Calculated properties

revPBE predicts that Na4RuO4 in I4/m has a net moment of 0.22 μB/atom. GGA-PBEsol gives tetragonal Al3Cu2Co in P4/mmm a net moment of 0.07 μB/atom. HSEsol gives cubic Rh3O4 in Fd-3m a net moment of 0.00 μB/atom. GGA-PBEsol predicts that tetragonal Cu2Ni2Rh in I4/mmm (same cell size and shape as CoNi2Cu2) has a net moment of 0.25 μB/atom. Experiment gives Ni0.5Pt0.5 (alloy, Fm-3m) a saturation moment per atom of 0.22 μB (average moment per atom). AM05 predicts that rhombohedral PtNi in R-3m has a net moment of 0.50 μB/atom. r2SCAN meta-GGA predicts that trigonal GdScO3 in P3m1 has a net moment of 1.40 μB/atom. DFT-LDA gives NiO in Fm-3m (+1.6% biaxial strain in the (110) plane) (remark: not the ground state) a net moment of 0.00 μB/atom. DFT-LDA gives rhombohedral TiZrMn2O6 in R3 (+0.75% (0001) biaxial strain) a net moment of 0.00 μB/atom. GGA-PBEsol predicts that orthorhombic ZnMn2S3 in Immm (+1.5% [001] uniaxial strain) (remark: not the ground state) has a net moment of 1.44 μB/atom. GGA-PBE gives rhombohedral Mn3SbBi in R-3m a net moment of 1.84 μB/atom. When unstrained CoMnGe (Ni2In type, P63/mmc) is measured, the saturation moment per atom is 0.92 μB (approximate). GGA-PBE gives hexagonal CoMnGe in P63/mmc (+2.4% (0001) biaxial strain) a net moment of 1.07 μB/atom. PW91 gives La2NiSiO6 in P-1 a net moment of 0.20 μB/atom. PBE+U predicts that orthorhombic Mn3CaBa2O9 in Cmm2 has a net moment of 0.61 μB/atom. GGA-PBEsol predicts that trigonal NiPtCo in P3m1 has a net moment of 0.89 μB/atom. rev-vdW-DF2 gives orthorhombic AlFeBi2O6 in Pmm2 (remark: not the ground state) a net moment of 0.50 μB/atom. DFT-LDA predicts that trigonal manganese germanium nitride in P3m1 (+1% (0001) biaxial strain) (remark: not the ground state) has a net moment of 0.57 μB/atom. DFT-LDA gives orthorhombic WVSe4 in Cmmm a net moment of 0.05 μB/atom. GGA-PBE predicts that rhombohedral MnCaO2 in R-3m (same cell size and shape as EuMnO2) has a net moment of 1.25 μB/atom. GGA-PBEsol gives hexagonal SnMn3 in P63/mmc (+0.5% (0001) biaxial strain) a net moment of 1.25 μB/atom. GGA-PBE gives Fe6PbCSn3 in P63/mmc a net moment of 0.99 μB/atom. GGA-PBEsol predicts that orthorhombic Zn2CrTe3 in Imm2 (at 6 GPa) has a net moment of 0.67 μB/atom. DFT-LDA predicts that orthorhombic NiPtPdMn in Pmmm has a net moment of 1.15 μB/atom. LDA (VWN) predicts that tetragonal CrZr4C2N3 in I4/mmm (same cell size and shape as Zr4TiC2N3) has a net moment of 0.26 μB/atom. TPSS predicts that perovskite rubidium manganese fluoride (+2% (001) biaxial strain) has a net moment of 0.00 μB/atom.